First-principles data

Ir2Co3 (space group C2/m); GGA-PBEsol; average volume per atom 12.2 A^3/atom
NiAs-type PtSb; GGA-PBE; average volume per atom 21.4 A^3/atom; vs experimental value: volume 20.20 Å³/atom (diffraction)
CdZnSeTe (space group P3m1, No. 156); GGA-PBE; average volume per atom 29.7 A^3/atom
Cu3Pt (space group Pm-3m), (111) surface, 8.5 Å film; GGA-PBEsol (remark: doubtful: the k-mesh, or the interpolation on it, may be too coarse); vacuum work function 5.11 eV
CdCoC2O6 (space group R-3); GGA-PBE (remark: doubtful); directionally averaged hole effective mass (harmonic mean) 8.722 m_e
WSSe (space group R3m, No. 160), 2D sheet, 3-layer-thick film; SCAN (remark: doubtful); ionization potential (IP) 3.68 eV
PbSi3C3Sn, neutral C vacancy (site 1 of 3) in a sheet, 32-atom cell; GGA-PBEsol (remark: doubtful); D(E) averaged from about 0.4 eV below to about 0.4 eV above EF 0.119 states/eV per atom
PtNiSi2 (space group Pm, No. 6), neutral Ni vacancy (V_Ni) (site 2 of 3), 24-atom host supercell, chemical potentials taken from the elemental phases; r2SCAN+rVV10 (remark: doubtful: it includes the strain energy of another functional's geometry); defect formation enthalpy ΔHf 1.83 eV
In4P3N (space group P-43m, No. 215); PBE+D3(BJ) (remark: doubtful: it includes the strain energy of another functional's geometry); formation energy per atom -0.06 eV atom⁻¹
Hf3ZrO8 (space group I-42m), neutral O vacancy (site 1 of 2), 24-atom cell, from the pure elements; r²SCAN; defect formation enthalpy ΔHf 6.54 eV
Ge2TeS, 2D sheet; GGA-PBE; average nearest-neighbour interatomic distance 2.506 Å; vertical distance between the top and bottom atoms 3.151 Å; unit-cell parameter a 6.036 Å; lattice parameter b 9.077 Å; Te–neighbour distance averaged over the 3 closest atoms 2.833 Å; S–neighbour distance averaged over the 3 closest atoms 2.467 Å
Sc2Ge2Te5 (space group P-3m1, No. 164), Br on the Te site (Br_Te) (next to 6 Ge), 1 of 20 replaced; rev-vdW-DF2 (remark: doubtful); total spin moment per cell 0.266 μB; largest local magnetic moment (spin contribution) 0.012 μB
Nb2AsP (space group Imm2), (010) surface, 3.4 Å film; GGA-PBEsol; conduction band minimum below the vacuum level 4.86 eV
TaNb3 (space group Fm-3m, No. 225); PET-OMAD-S (machine-learned potential); bulk modulus B0 154 GPa
D1a WNi4; GGA-PBEsol; D(E) averaged from about 0.2 eV below to about 0.2 eV above EF 0.906 states/eV per atom
KSbSe2 (space group P2/c, No. 13), Bi on the Se site (Bi_Se) (site 2 of 2), 1 of 16 replaced; GGA-PBE; total spin moment per cell 1 μB; largest local magnetic moment (spin contribution) 0.282 μB
CdMg3S3Te (space group P3m1), neutral Cd-on-Mg antisite (next to 1 S and 3 Te), 32-atom cell; HSE06@PBE; theoretical max. energy gap near EF 1.577 eV; theoretical ε(lowest unoccupied) − ε(highest occupied) 1.577 eV
GaB3P4 (space group P-43m, No. 215); SevenNet-0 (machine-learned potential); average volume per atom 13.5 A^3/atom
ZrVP (space group Pnma, No. 62); PET-MAD-S 1.6 (machine-learned potential); formation energy per atom -1.23 eV atom⁻¹
Mo4Se5S3 (space group Cm, No. 8), 2D sheet, 1L; r2SCAN+D3(BJ) (remark: doubtful); conduction band minimum below the vacuum level 3.99 eV
IrAl3 (space group R-3m), (11-20) surface, 7.2 Å film; GGA-PBEsol; vacuum work function 4.38 eV
KMgNiO6I (space group P312, No. 149); r²SCAN; net magnetic moment μ 0.20 μB/atom
TaNbN (space group P4/nmm, No. 129), (100) slab, 7.8 Å thick layer; GGA-PBEsol; average nearest-neighbour interatomic distance 2.115 Å; slab thickness between the outermost nuclei 6.522 Å; shortest interatomic distance 1.999 Å
HfZrS2Te2, neutral Te vacancy (V_Te) (next to 1 Hf and 2 Zr) in a sheet, simulation box of 36 atoms; HSE (remark: doubtful: a hybrid seldom loses a moment, so this one has probably kept a false state from its start); theoretical max. energy gap near EF 0.532 eV; theoretical ε(lowest unoccupied) − ε(highest occupied) 0.278 eV; total spin moment per cell 0.000 μB; largest local magnetic moment (spin contribution) 0.000 μB